First-principles data

1. monoclinic MgGeTe3 (No. 6), (001)-plane biaxial strain: -1.2%: rev-vdW-DF2 V/N 29.6 Å^3/atom
2. monoclinic Sn2Si3Ge5 (No. 5): PET-OMat-S (machine-learned potential) V/N 24.7 Å^3/atom
3. fluorite-type lanthanum dihydride: GGA-PBEsol V/N 14.6 Å^3/atom [experimental value: volume = 15.17 Å³/atom (diffraction)]
4. tetragonal LaCoAgSi2 (No. 119): GGA-PBEsol V/N 17.4 Å^3/atom
5. SnSiGe2 (Cm), Cm order with 61% unlike pairs: GGA-PBE cell length a 21.59 Å, b 4.162 Å, unit-cell edge length c 7.243 Å, D_calc 4.737 g/cm³, ⟨dNN⟩ 2.491 Å, conventional-cell β 109.3 °
6. tetragonal Sr2H2ClBr (No. 99): rev-vdW-DF2 V/N 20.6 Å^3/atom
7. tetragonal Sr2CaCl6 (No. 139): HSE06@PBE calculated minimum vertical band gap 5.728 eV
8. trigonal Mo2Se3Te (No. 156), uniaxially strained by -1% along [11-20]: SevenNet-0+D3(BJ) (machine-learned potential) strain-induced change in total energy 0.577 meV/atom, applied uniaxial stress (σ > 0 for tension) -0.872 GPa
9. cubic Gd3CSb (No. 221), shear strain of +2.25% between the [110] and [001] directions: GGA-PBE calculated band-gap energy 0.00 eV
10. HfVO4 (P21/c): GGA-PBE (remark: doubtful: it includes the strain energy of another functional's geometry) E_f -2.78 eV atom⁻¹
11. monoclinic TiVSiGe (No. 6), (010)-plane biaxial strain: +1.6%: GGA-PBEsol cell length a 2.845 Å, b 3.605 Å, unit-cell edge length c 5.737 Å, D_calc 5.777 g/cm³, ⟨dNN⟩ 2.505 Å, minimum distance from Ge to its nearest neighbors 2.542 Å
12. Pd (palladium), (001)-plane biaxial strain: -1%: PW91 N(E) within ~0.2 eV of EF 2.193 states/eV per atom, mean carrier speed at the Fermi energy 2.751 10⁵ m/s, strain-induced change in total energy 1.131 meV/atom, mean in-plane normal stress in the tension-positive convention -1.237 GPa
13. monoclinic Cd2Zn8S8TeSe (No. 6), uniaxially strained by +0.75% along [100]: GGA-PBEsol reciprocal of the direction-averaged inverse hole effective mass 0.308 mₑ, strain-induced change in total energy 0.214 meV/atom, applied uniaxial stress (σ > 0 for tension) 0.562 GPa
14. cubic CdPb3Te4 (No. 221), +2.4% biaxial strain parallel to (001), zero out-of-plane strain: r²SCAN (remark: doubtful: the k-mesh, or the interpolation on it, may be too coarse) N(E) within ~0.2 eV of EF 0.070 states/eV per atom
15. L12 FeNi3, uniaxially strained by +0.5% along [111]: GGA-PBE V/N 11.1 Å^3/atom [experimental value: unstrained FeNi3 (Pm-3m): volume = 11.14 Å³/atom (diffraction)]
16. trigonal GaAlN2 (No. 156), (0001)-plane biaxial strain: +2.4%: HSE06@PBE calculated minimum vertical band gap 3.596 eV
17. monoclinic Ta8Nb2C5 (No. 12), uniaxially strained by +3% along [100]: GGA-PBEsol d_max from Ta to its first coordination shell 2.207 Å, mean transverse strain ε_trans -0.711 %
18. orthorhombic WPt (No. 51): CHGNet 0.3.0 (machine-learned potential) V/N 15.6 Å^3/atom
19. rhombohedral NaLiTaNbO6 (No. 146), (11-20)-plane biaxial strain: -3%: revPBE V/N 11.5 Å^3/atom
20. tetragonal Ni4Co4CN (No. 123): MACE-MPA-0 (machine-learned potential) compression modulus 210 GPa
21. Cd5HgS2Se4 (P3m1), +2.4% biaxial strain in the (0001) plane: GGA-PBE calculated band-gap energy 0.24 eV
22. rhombohedral BaMgOS (No. 160), at the lattice parameters of SrMgOS: GGA-PBEsol ⟨dNN⟩ 2.461 Å, mean bond length between the Ba site and its 3 nearest neighbours 2.545 Å
23. tetragonal YSc2AlN4 (No. 123): r2SCAN0 calculated minimum vertical band gap 2.268 eV
24. tetragonal KBiZr2O6 (No. 123): GGA-PBEsol conduction-band effective mass 0.44 mₑ
25. rhombohedral SrAsFeMnO6 (No. 146): GGA-PBE (remark: not the ground state) D_calc 4.984 g/cm³, ⟨dNN⟩ 1.951 Å, cell length a 5.542 Å, unit-cell edge length c 13.88 Å, mean bond length between the As site and its 6 nearest neighbours 2.305 Å
26. rhombohedral Zn2STe (No. 160), +2.25% uniaxial deformation along [0001], cell otherwise fixed: r²SCAN calculated minimum vertical band gap 0.711 eV
27. monoclinic Ge2SiN4 (No. 11): SevenNet-0 (machine-learned potential) V/N 11.9 Å^3/atom
28. orthorhombic CoFe (No. 35), (010)-plane biaxial strain: +3%: WC (remark: doubtful: it includes the strain energy of another functional's geometry) strain-induced change in total energy 17.58 meV/atom
29. cubic AuPd3 (No. 221), at the lattice parameters of AuCu3: GGA-PBEsol wavenumber of the lowest-lying optical phonon at the Brillouin zone centre (negative if imaginary) 183.2 cm-1
30. tetragonal NaLaMn2O6 (No. 123), uniaxially strained by -0.8% along [110]: GGA-PBEsol (remark: not the ground state; doubtful) N(E) within ~0.2 eV of EF 0.169 states/eV per atom, spin polarization near EF 98.25 %
31. monoclinic SnGeF8 (No. 12), uniaxially strained by -1% along [010]: PBE+D3(BJ) calculated minimum vertical band gap 3.702 eV
32. Mn2SSe (R-3m), +3% biaxial strain in the (0001) plane: GGA-PBEsol calculated band-gap energy 0.51 eV